Calculated properties

## RbSnInCl6 (P312), (11-20) surface, 7.0 Å film
HISS results
calculated lowest direct bandgap: 5.070 eV

## MgHN (Ama2)
DFT-HSE06 results
calculated lowest direct bandgap: 3.939 eV

## AlGaInAs$_3$ (11-20) surface (P3m1), 6.2 Å film
GW (G0W0 from r2SCAN) results
calculated lowest direct bandgap: 1.713 eV

## Mg$_2$GeSiO$_6$ (P2$_1$/c)
PBEsol+D3(BJ) results
calculated lowest direct bandgap: 4.302 eV

## Ge$_2$Si (10-10) surface (P-3m1), 13.7 Å film, hydrogen-capped
DFT-HSE06 results
calculated lowest direct bandgap: 1.463 eV

## ZnTe (010) surface (Pmmn), 13.2 Å film
DFT-HSE06 results
calculated lowest direct bandgap: 2.369 eV
expt.: bulk ZnTe (F-43m): band gap 2.26 eV

## GaB$_3$N$_3$P (11-20) surface (P3m1), 5.8 Å film
DFT-HSE06 results
calculated lowest direct bandgap: 1.839 eV

## SrBa$_2$Cl$_6$ (100) surface (Immm), 10.1 Å film
HISS results
calculated lowest direct bandgap: 6.537 eV

## RuPS (P21/c), (100) surface, 16.0 Å film
DFT-PBEsol results
calculated lowest direct bandgap: 0.639 eV

## MgZn2N2 (P-3m1)
HISS results
calculated lowest direct bandgap: 2.232 eV

## anticotunnite Li$_2$O (010) surface, 6.2 Å film
DFT-HSE06 results
calculated lowest direct bandgap: 3.775 eV

## YLi$_3$As$_2$, film with its surfaces parallel to the (10-10) planes, about 11 Å thick (on the ordered crystal's own axes), with Ag for the outermost Li
vdW-DF-cx results
remark: doubtful: the gap is so narrow that the bands may be crossed or inverted
calculated lowest direct bandgap: 0.232 eV

## AlGa$_2$P$_3$ (Cc)
DFT-HSE06 results
calculated lowest direct bandgap: 2.696 eV

## Nb$_2$SnBaO$_8$ (110) surface (C2/m), 10.0 Å film
DFT-HSE06 results
calculated lowest direct bandgap: 5.426 eV

## MgPbSSe (P-6m2), (11-20) surface, 4.0 Å film
DFT-HSE06 results
calculated lowest direct bandgap: 2.759 eV

## Mg$_3$BN$_3$ (0001) surface (P6$_3$/m), 6.7 Å film
sX-LDA results
calculated lowest direct bandgap: 2.668 eV